{"formula": "hexagonal TaWCN", "sg": "P-6m2, no. 187", "case": "neutral N vacancy, 32-atom cell", "xc": "v2-sregTM", "D(E) averaged from about 0.4 eV below to about 0.4 eV above EF [states/eV per atom]": 0.331}
{"formula": "monoclinic W2Pt4Ni3", "sg": "C2/m, no. 12", "xc": "r²SCAN", "D(E) averaged from about 0.4 eV below to about 0.4 eV above EF [states/eV per atom]": 0.520}
{"formula": "Ag2Sn3GeTe6", "sg": "P-1", "case": "neutral Ge-on-Te antisite (next to 2 Ag, 1 Ge and 3 Sn), 36-atom cell", "xc": "HSE", "D(E) averaged from about 0.4 eV below to about 0.4 eV above EF [states/eV per atom]": 0.294}
{"formula": "Ba3NiO4", "sg": "R-3c", "case": "Lu substituting for Ba, 1 in 12", "xc": "r²SCAN", "ΔE_sub [eV]": -1.08}
{"formula": "trigonal VSnGe", "sg": "P3212, no. 153", "xc": "HSE", "ν (Hill average)": 0.239, "vL (polycrystal) [km/s]": 5.261, "polycrystalline transverse sound velocity [km/s]": 3.081, "θD^el [K]": 395.5}
{"formula": "(001) orthorhombic KAs surface", "sg": "P212121, no. 19", "case": "5.8 Å film", "xc": "HSE", "calculated minimum direct band gap [eV]": 1.328}
{"formula": "Fe5Al4Si", "sg": "P4/mmm", "xc": "r²SCAN", "remark": "doubtful: it relaxed to a cell whose proportions differ from the given one's by over 8%", "polycrystalline transverse sound velocity [km/s]": 4.097, "θD^el [K]": 586.5}
{"formula": "MgAgSe2O6", "sg": "C2/m", "case": "Bi substituting for Se, 1 in 6", "xc": "HSE03", "remark": "doubtful: the average over energy may be far from the value at the Fermi level itself, and can even change the other way", "D(E) averaged from about 0.4 eV below to about 0.4 eV above EF [states/eV per atom]": 0.029}
{"formula": "BaCu2P2", "sg": "P4/nmm", "case": "(100) surface, 8.5 Å film", "xc": "PBEsol+D3(BJ)", "workfunction [eV]": 3.88}
{"formula": "beta1-Cu3Al", "case": "Cu-site W (next to 4 Al and 4 Cu), 1 in 24", "xc": "PET-OMat-S (machine-learned potential)", "ΔE_sub [eV]": 1.98}
{"formula": "(010) monoclinic Sr8RhAu2 surface", "sg": "C2/m, no. 12", "case": "9.6 Å film", "xc": "BEEF-vdW", "workfunction [eV]": 2.59}
{"formula": "rhombohedral CrRu2Sn", "sg": "R-3m, no. 166", "xc": "r²SCAN", "remark": "doubtful: the average over energy may be far from the value at the Fermi level itself, and can even change the other way", "D(E) averaged from about 0.4 eV below to about 0.4 eV above EF [states/eV per atom]": 0.336}
{"formula": "rocksalt titanium monocarbide", "sg": "Fm-3m, no. 225", "case": "Ti-site Re, 3.7% Re", "xc": "rev-vdW-DF2", "D(E) averaged from about 0.4 eV below to about 0.4 eV above EF [states/eV per atom]": 0.217}
{"formula": "tetragonal ZrVCu2Ge4", "sg": "P4mm, no. 99", "case": "Ge-site In (next to 4 Cu and 4 V), 1 in 16", "xc": "vdW-DF3-opt1", "D(E) averaged from about 0.4 eV below to about 0.4 eV above EF [states/eV per atom]": 0.380}
{"formula": "orthorhombic Y3ZnN", "sg": "Cmcm, no. 63", "xc": "DFT-LDA", "remark": "doubtful: it includes the strain energy of another functional's geometry", "heat of formation [eV per atom]": -1.01}
{"formula": "monoclinic Pd5Au2Zn2", "sg": "C2/m, no. 12", "xc": "PET-OMAD-S (machine-learned potential)", "heat of formation [eV per atom]": -0.30}
{"formula": "monoclinic MgCdZn6O8", "sg": "Pm, no. 6", "case": "O-site S (site 5 of 8), 1 in 16", "xc": "r²SCAN", "cell length a [Å]": 5.735, "b lattice parameter [Å]": 3.316, "unit-cell edge length c [Å]": 10.69, "avg. dopant–NN distance (4 neighbors) [Å]": 2.300, "atomic volume change ΔΩ/Ω0 [%]": 3.293}
{"formula": "orthorhombic Cd3ZnSSe3", "sg": "Amm2, no. 38", "xc": "PET-OMat-S+D3(BJ) (machine-learned potential)", "bulk elastic modulus [GPa]": 53}
{"formula": "hexagonal ditantalum nitride", "sg": "P-31m, no. 162", "case": "Ta-site W, 1 in 18", "xc": "AM05", "remark": "doubtful: it includes the strain energy of another functional's geometry", "ΔE_sub [eV]": 1.30}
{"formula": "NbMoPt2Al4", "sg": "Pmm2", "case": "neutral Pt vacancy (next to 6 Al, 2 Mo, 2 Nb and 2 Pt), 32-atom cell, from the pure elements", "xc": "r²SCAN", "formation energy [eV]": 1.50}
{"formula": "WFe4Zn", "sg": "F-43m", "xc": "r²SCAN", "D(E) averaged from about 0.4 eV below to about 0.4 eV above EF [states/eV per atom]": 0.594, "spin polarization near the Fermi level [%]": 17.91, "maximum site-projected spin moment [Bohr magnetons]": 2.350}
{"formula": "monoclinic LuH2O2Cl", "sg": "P21/m, no. 11", "case": "neutral Cl vacancy, 24-atom cell, from the pure elements", "xc": "r²SCAN", "formation energy [eV]": 4.71}
{"formula": "orthorhombic W4Mn3Cr5Ge2Si2", "sg": "Fmm2, no. 42", "xc": "GGA-PBEsol", "D(E) averaged from about 0.4 eV below to about 0.4 eV above EF [states/eV per atom]": 0.942, "spin polarization near the Fermi level [%]": -14.14, "maximum site-projected spin moment [Bohr magnetons]": 0.668, "enthalpy of mixing ΔH_mix from the P4/mmm end members W2Mn4GeSi and W2Cr4GeSi [meV per atom]": 10.10}
{"formula": "trigonal TiSi2C3", "sg": "P3m1, no. 156", "xc": "PET-MAD-S 1.6+D3(BJ) (machine-learned potential)", "elastic stiffness coefficient c44 [GPa]": 78.29, "ν (Hill average)": 0.246}
{"formula": "(100) monoclinic In2Ga2S3Se3 surface", "sg": "C2, no. 5", "case": "9.5 Å film", "xc": "mBEEF", "remark": "doubtful: it includes the strain energy of another functional's geometry", "surface energy σ [J/m²]": 0.21}
{"formula": "(11-20) rhombohedral HgAsP surface", "sg": "R3m, no. 160", "case": "5.2 Å film", "xc": "HSE", "ionization potential (IP) [eV]": 4.84}
{"formula": "triclinic Mg10LaPd2", "sg": "P-1, no. 2", "case": "neutral H at an interstitial site, 26-atom cell, from the pure elements", "xc": "HSE", "remark": "doubtful: it includes the strain energy of another functional's geometry", "formation energy [eV]": -0.22}
{"formula": "(001) orthorhombic Hf2TaNbGe2 surface", "sg": "Immm, no. 71", "case": "14.7 Å film", "xc": "SevenNet-l3i5 (machine-learned potential)", "surface energy σ [J/m²]": 1.33}
{"formula": "(11-20) B4 magnesium sulphide surface", "case": "14.1 Å film", "xc": "HSEsol", "calculated minimum direct band gap [eV]": 4.414}
{"formula": "TaW4Mo", "sg": "P21/m", "case": "neutral W-on-Mo antisite, 24-atom cell", "xc": "r²SCAN+SOC", "D(E) averaged from about 0.4 eV below to about 0.4 eV above EF [states/eV per atom]": 0.363}
{"formula": "scheelite-type lutetium orthovanadate", "sg": "I41/a, no. 88", "case": "Lu-site Gd, 1 in 4", "xc": "r²SCAN", "ΔE_sub [eV]": 0.05}
{"formula": "trigonal CsCu3O2", "sg": "P-3m1, no. 164", "xc": "r²SCAN", "cell length a [Å]": 5.105, "unit-cell edge length c [Å]": 5.591, "lab value": "a = 5.25, c = 5.442 Å (diffraction)"}